According to hybrid DFT (HSE06), PbGeO4 [#60] has a theoretical least direct gap of 1.35 eV and a theoretical band gap with spin-orbit coupling of 1.27 eV.
At the hybrid DFT (HSE06) level, InGa3O6 [P-1] shows a theoretical least direct gap of 3.78 eV and a theoretical band gap with spin-orbit coupling of 3.76 eV. In the lab, (In0.25Ga0.75)2O3 (alloy) shows a band gap of 4.55 eV (PLD film). In the lab, In0.5Ga1.5O3 (alloy, monoclinic beta-Ga2O3 type (dominant), C2/m) shows a band gap of 4.55 eV (film).
At the hybrid DFT (HSE06) level, Zn3Mn2O5 [#36] shows a theoretical least direct gap of 1.78 eV.
At the hybrid DFT (HSE06) level, Sr3Cu2Sc2O5S2 [#139] shows a theoretical least direct gap of 3.11 eV and a theoretical band gap with spin-orbit coupling of 3.10 eV. Experiment gives it a band gap of 3.14 eV (undoped).
At the hybrid DFT (HSE06) level, NH4Lu2Be2F11 [P63] shows a theoretical least direct gap of 8.53 eV.
At the hybrid DFT (HSE06) level, KBeAs [#12] shows a theoretical least direct gap of 2.26 eV and a theoretical band gap with spin-orbit coupling of 2.21 eV.
According to hybrid DFT (HSE06), tetragonal SiS2 has a theoretical least direct gap of 4.32 eV.
At the DFT (r2SCAN) level, Li2SrHfO4 [#121] shows a theoretical least direct gap of 5.78 eV.
According to hybrid DFT (HSE06), orthorhombic BeSiN2 [#33] has a theoretical least direct gap of 6.67 eV.
At the DFT (r2SCAN) level, Cd9O2S7 [#115] shows a theoretical least direct gap of 0.80 eV and a theoretical band gap with spin-orbit coupling of 0.78 eV.
According to hybrid DFT (HSE06), Si2H2Se3 [#169] has a theoretical least direct gap of 3.95 eV and a theoretical band gap with spin-orbit coupling of 3.79 eV.
At the hybrid DFT (HSE06) level, Li2Zn3O4 [#115] shows a theoretical least direct gap of 3.22 eV.
At the hybrid DFT (HSE06) level, Cd4OS3 [#121] shows a theoretical least direct gap of 1.59 eV and a theoretical band gap with spin-orbit coupling of 1.58 eV.
At the DFT (r2SCAN) level, Y2O2(O2) [#14] shows a theoretical least direct gap of 3.58 eV.
At the hybrid DFT (HSE06) level, TlInO2(OH)2 [#6] shows a theoretical least direct gap of 2.15 eV and a theoretical band gap with spin-orbit coupling of 2.13 eV.
At the hybrid DFT (HSE06) level, orthorhombic perovskite SrHfO3 [#62] shows a theoretical least direct gap of 5.85 eV and a theoretical band gap with spin-orbit coupling of 5.75 eV. Experiment gives SrHfO3 (Pnma) a band gap of 6.1 eV (film, spectroscopic ellipsometry).